Crystal	Space group	System	Theory	Remark	Result	experiment
GeScSbTe4	-	sheet	DFT (LDA)	doubtful	E_vac − E_VBM 6.02 eV	-
HfZrO4	P-4m2	+1.5% biaxial strain in the (001) plane, other dimensions held	DFT-PBEsol	-	lowest zone-centre optic mode frequency (negative when imaginary) 45.11 cm⁻¹; mean high-frequency relative permittivity 5.372	-
trigonal selenium	-	-	PBE+D3	-	volume per atom 25.7 A^3/atom	volume 27.26 Å³/atom (diffraction)
BiNb2SbS4	P-3m1	+1% isotropic strain within the (0001) plane	DFT-PBE	-	lattice strain Δd/d_0 of the (0001) planes -0.309 %	-
sodium chromite	C2/m	-3% isotropic strain within the (001) plane	DFT-PBEsol	-	a-axis length 4.894 Å; lattice constant b 2.891 Å; length of lattice vector c 5.679 Å; theoretical density 4.635 g cm⁻³; mean nearest-neighbour (NN) spacing 2.060 Å; shortest center-to-vertex distance in the Cr coordination polyhedron 1.979 Å	-
Mg2Cd3HgTe6	Cm	under biaxial strain of +3% in the (100) plane, other dimensions fixed	MACE-MPA-0 (machine-learned potential)	-	total energy per atom referenced to zero strain 14.09 meV per atom; average in-plane stress (σ_xx + σ_yy)/2 (tensile > 0) 2.010 GPa	-
wurtzite AlSb	P63mc	-	PBE0	-	theoretical energy gap 2.22 eV	AlSb (phase not stated): band gap 1.6 eV (indirect, conduction minimum at X)
InGa3Se3S	P3m1	+0.75% isotropic strain within the (0001) plane	PBE0@PBE	-	theoretical lowest direct bandgap 1.875 eV	-